With revTPSS, we obtain for A15 Nb3Pb an E_f of 0.0 eV per atom. Experiment gives it a formation enthalpy of -41.6 kJ/mol, or -0.1078 eV/atom (high-temperature direct synthesis calorimetry).

With PBE, we obtain for tetragonal KBH4 a theoretical electronic band gap of 6.1 eV.